Calculated properties

CsSmS2 [P63/mmc]
functional: r²SCAN+rVV10
formation energy per atom: -2.16 eV per atom

Pu2OBr3 [C2/m, monoclinic]
functional: r²SCAN+rVV10
unsigned on-site spin magnetic moment (Pu, w/ SOC): 4.39 μB

Na4Sn3F10 [C2/c, monoclinic]
functional: DFT (r2SCAN)
r2SCAN band gap without spin-orbit coupling: 3.62 eV

Nb3P [P42/n]
functional: DFT (r2SCAN)
remark: metallic, and in good metals electrons carry most of the heat
PBEsol Wiedemann-Franz electronic thermal conductivity κel at 300 K: 5.0 W/(m K)
ratio of bulk modulus to shear modulus: 2.64
longitudinal sound velocity vL: 6.26 km s⁻¹
shear wave velocity: 3.14 km s⁻¹
average acoustic velocity: 3.53 km s⁻¹
θ_Debye: 413 K
κL,min: 1.1 W/(m K)

La4NiGa [C2/c]
functional: DFT (r2SCAN)
minimum La–Ni interatomic distance: 2.69 Å
minimum La–Ga interatomic distance: 3.16 Å

Y6Au2TeSe3 [C2/m, monoclinic]
functional: r²SCAN+rVV10
cell volume per atom: 25.2 Å³/atom

LaAu6Al4 [P-6m2]
functional: DFT (r2SCAN)
per-atom electron population of the occupied La(5d) states: 2.3
centre of gravity of the occupied La 5d states with respect to the Fermi energy: -2.53 eV
per-atom electron population of the occupied La(4f) states: 0.2
centre of gravity of the occupied La 4f states with respect to the Fermi energy: -2.26 eV
per-atom electron population of the occupied Au(5d) states: 9.6
centre of gravity of the occupied Au 5d states with respect to the Fermi energy: -5.29 eV

La4NS3 [I4/mmm]
functional: DFT (r2SCAN)
La 5d PDOS at EF (states/eV/La atom): 0.66
La 4f PDOS at EF (states/eV/La atom): 0.14
N 2p PDOS at EF (states/eV/N atom): 0.063
S 3p PDOS at EF (states/eV/S atom): 0.050

C14H20ClIrN2S [P-1, triclinic]
functional: r²SCAN + SOC
VB spin splitting: 0.00 meV
valence-band spin-splitting constant: 0.00 eV Å
spin splitting of the conduction band: 0.00 meV
CB spin-splitting coefficient α: 0.00 eV Å

Bi2MgRuO6 [P21/c, monoclinic], 99Ru Mössbauer spectroscopy
functional: DFT (r2SCAN)
Ru Mössbauer isomer shift with respect to ruthenium metal: -0.28 mm/s
nuclear quadrupole coupling constant of ruthenium: 0.72 mm/s
principal component of the electric field gradient at the ruthenium site: 9.26 ×10²¹ V/m²
EFG asymmetry (Ru): 0.16

SrScB12 [P4/mmm, tetragonal]
functional: DFT (r2SCAN)
density of electronic states at εF: 0.096 per eV per atom

Al2SnSe4 [I4/m]
functional: r²SCAN+rVV10
convex hull distance ΔE_hull: 97 meV atom⁻¹
E_coh: 3.87 eV per atom
mass density: 4.41 g/cm^3
formation enthalpy with spin-orbit coupling: -0.752 eV per atom

L12 MnNi3
functional: DFT (r2SCAN)
cell volume per atom: 11.2 Å³/atom
experimental value: volume 11.60 Å³/atom (diffraction)

Ti4GaSiC2 [P-6m2, hexagonal]
functional: DFT (r2SCAN)
avg. Im ε_inter for λ from 800 to 2500 nm: 31

BaCu4Ge2 [Cmmm, orthorhombic]
functional: DFT (r2SCAN)
minimum Cu–Ge interatomic distance: 2.40 Å
minimum Ba–Ge interatomic distance: 3.47 Å

Ca3Pd4Si4 [I-43m, cubic]
functional: DFT (r2SCAN)
lightness in the CIE L*a*b* color space: 78
a* value: -4
CIELAB b*: 12
C* value in CIELAB color space: 12